DFT results

According to PET-MAD-S 1.6+D3(BJ) (machine-learned potential), B1 Rb1 S3 (space group P21/c, monoclinic) has a cell volume per atom of 22.7 Å³/atom. Measurements on B1 Rb1 S3 (P21/c) find a volume of 23.33 Å³/atom (diffraction).
At the PBE+D3 level, Al1 In1 O3 (space group R32, rhombohedral) (remark: doubtful) shows a hole conductivity effective mass (directional harmonic mean) of 1.797 m_e.